We ran PET-OMat-S (machine-learned potential) on cubic LaCoO3 (Pm-3m) and found that its cell volume per atom is 11.3 Å³/atom. In the lab, it shows a volume of 11.15 Å³/atom (diffraction).
When AgIn (C2/m) (-1.2% isotropic strain within the (001) plane) is calculated with r²SCAN (remark: without LO-TO splitting), the highest Γ-point phonon frequency is 157 cm^-1.